When zinc-blende boron arsenide is calculated with PET-OMAD-S (machine-learned potential), the volume is 13.6 Å³/atom. In the lab, it shows a volume of 13.63 Å³/atom (diffraction).
We ran MACE-MPA-0+D3(BJ) (machine-learned potential) on Zr$_{2}$TiS$_{3}$Se$_{3}$ [P3m1] and found that its volume is 22.1 Å³/atom.
We ran r²SCAN on Mg3CdO4 [Pm-3m] (-1% biaxial strain in the (001) plane) and found that its volume is 10.5 Å³/atom.
We ran MACE-MPA-0 (machine-learned potential) on LaNbS4 [I-4m2] and found that its volume is 28.8 Å³/atom.
When SnZnS$_{2}$ (tin zinc sulfide) [P-6m2] is calculated with rev-vdW-DF2, the volume is 27.3 Å³/atom.
When NiHfF$_{6}$ (nickel hafnium fluoride) [Fm-3m] is calculated with GGA-PBE, the volume is 16.2 Å³/atom.
When ZrTiCN [P4/mmm] is calculated with r²SCAN, the volume is 11.3 Å³/atom.
We ran GGA-PBE on Nb$_{3}$Cr$_{2}$N$_{5}$ (niobium chromium nitride) [C2/m] (biaxially strained by +3.6% in the (100) plane) and found that its volume is 10.5 Å³/atom.